Calculated properties

[r2SCAN+rVV10] BaGe2S5 in Fd-3m: average volume per atom = 26.0 Å3/atom [lab value: volume = 25.84 Å³/atom (diffraction)]
[r2SCAN+rVV10] ReO3-type CaZrF₆: average volume per atom = 19.2 Å3/atom
[r2SCAN+rVV10] GeSb₂Se₃S in R3m: average volume per atom = 25.0 Å3/atom
[r2SCAN+D4] HgVO3 in P-1: average volume per atom = 14.3 Å3/atom
[r2SCAN] W(NH₃)O₃ in Cm: average volume per atom = 10.0 Å3/atom
[r2SCAN] KSmCu₂As₂ in P-3m1: average volume per atom = 22.2 Å3/atom
[r2SCAN+rVV10] ThZr₃Se₆ in C2/m: average volume per atom = 25.2 Å3/atom
[HSE06+D3] Na₃SF in Pm-3m: average volume per atom = 15.8 Å3/atom